optB88-vdW gives Sr2PbO4-type Cd2SnO4 a ΔEf of -1.5 eV/atom.

PW91 gives HfSiO4 (space group P21) (remark: doubtful: it includes the strain energy of another functional's geometry) a ΔEf of -3.1 eV/atom. Measurements on HfSiO4 (I41/amd) find a formation enthalpy of -2050 kJ/mol (powder, 298 K, drop solution calorimetry).

PBE+D3(BJ) gives Sb2 Te3 (space group Pnma, No. 62) a ΔEf of -0.1 eV/atom. As measured, Sb2 Te3 (rhombohedral, R-3m) has a formation enthalpy of -56.5 kJ/mol (298 K).

PBEsol gives Ag1 Na3 O12 Sb2 Ta2 (space group R3, No. 146) (remark: doubtful: it includes the strain energy of another functional's geometry) a ΔEf of -2.1 eV/atom.

PBE gives F6 Na2 Ni1 (space group Fm-3m, No. 225) a ΔEf of -2.1 eV/atom.

PBE predicts that B1 LuSe has a ΔEf of -1.6 eV/atom.

PBE+D3(BJ) predicts that a 2D sheet of Sb2 Se3 (space group Pnma, No. 62) (1 layer) has a ΔEf of -0.1 eV/atom.

PET-OMat-S+D3(BJ) (machine-learned potential) gives ordered In0.5Ga0.5S0.25Se0.75 (space group P3m1, No. 156) a ΔEf of -0.5 eV/atom.

PBE predicts that Al4 Ni3 Pt1 (space group Cmmm, No. 65) (remark: doubtful: it includes the strain energy of another functional's geometry) has a ΔEf of -0.7 eV/atom.

MACE-MPA-0 (machine-learned potential) predicts that ordered Zn0.5Cd0.5SiO3 (space group Cm, No. 8) has a ΔEf of -2.1 eV/atom.

PET-OMAD-S (machine-learned potential) predicts that ordered In0.5Ga0.5As0.5Sb0.5 (space group Pmm2, No. 25) has a ΔEf of -0.1 eV/atom.

MACE-MPA-0 (machine-learned potential) predicts that ordered Ba0.5Sr0.5Ti0.5Hf0.5O3 (space group I-4, No. 82) has a ΔEf of -3.4 eV/atom.

PET-OMAD-S (machine-learned potential) predicts that ordered In0.25Ga0.25Al0.5As0.5Sb0.5 (space group Fmm2, No. 42) has a ΔEf of -0.2 eV/atom.

rev-vdW-DF2 predicts that Nb1 Te4 W1 (space group P-6m2, No. 187) has a ΔEf of -0.2 eV/atom.

RPBE gives C2 Hf1 Nb1 (space group P4/mmm, No. 123) (remark: doubtful: it includes the strain energy of another functional's geometry) a ΔEf of -0.8 eV/atom.

PBEsol gives RuPt (space group P-6m2) a ΔEf of 0.1 eV/atom.

PBE predicts that cubic SnO2 (space group Pa-3, No. 205) (remark: doubtful: it includes the strain energy of another functional's geometry) has a ΔEf of -1.3 eV/atom. As measured, SnO2 (tetragonal, P42/mnm) has a formation enthalpy of -580.7 kJ/mol (298 K).

MACE-MPA-0 (machine-learned potential) gives NiPd (space group P-3m1) a ΔEf of 0.1 eV/atom.

LDA gives Mg1 O4 Sn3 (space group Amm2, No. 38) a ΔEf of -1.9 eV/atom.

PET-MAD-S 1.6 (machine-learned potential) gives Al4 Ga1 In1 N6 (space group Cm, No. 8) a ΔEf of -1.2 eV/atom.

PBE+rVV10L predicts that Ni1 Pt1 Si2 (space group Pmc2_1, No. 26) (remark: doubtful: it includes the strain energy of another functional's geometry) has a ΔEf of -0.6 eV/atom.

PBE gives ordered In0.5Ga0.5ScO3 (space group Cm, No. 8) a ΔEf of -2.5 eV/atom.

MACE-MPA-0 (machine-learned potential) gives Zn4Si3GeN8 (space group P1) a ΔEf of -0.7 eV/atom.

MACE-MPA-0+D3(BJ) (machine-learned potential) predicts that Ba1 Hf2 O6 Pb1 (space group P4/mmm, No. 123) has a ΔEf of -3.2 eV/atom.

PBE gives Ba1 Fe2 S3 (space group Cmcm, No. 63) (remark: doubtful) a ΔEf of -1.0 eV/atom.

LDA predicts that La1 Nb1 O8 Si2 (space group I-4m2, No. 119) (remark: doubtful: it includes the strain energy of another functional's geometry) has a ΔEf of -3.2 eV/atom.

PBE+D3(BJ) predicts that ordered Hf0.75Zr0.25Se0.5S0.5Te (space group Cm, No. 8) has a ΔEf of -1.2 eV/atom.

PBE predicts that ordered Ga0.5Al0.5Bi (space group P3m1, No. 156) (remark: doubtful: it includes the strain energy of another functional's geometry) has a ΔEf of 0.0 eV/atom.

r²SCAN+rVV10 predicts that ordered YBiSe1.5Te1.5 (space group Cm, No. 8) (remark: doubtful: it includes the strain energy of another functional's geometry) has a ΔEf of -1.2 eV/atom.

r²SCAN+rVV10 predicts that Al10 As12 Ga1 In1 (space group Amm2, No. 38) (remark: doubtful: it includes the strain energy of another functional's geometry) has a ΔEf of -0.6 eV/atom.

PBEsol predicts that ordered K0.75Na0.25InTe2 (space group P422, No. 89) has a ΔEf of -0.6 eV/atom.

r²SCAN gives Al1 Zr3 (space group P6_3/mmc, No. 194) a ΔEf of -0.3 eV/atom.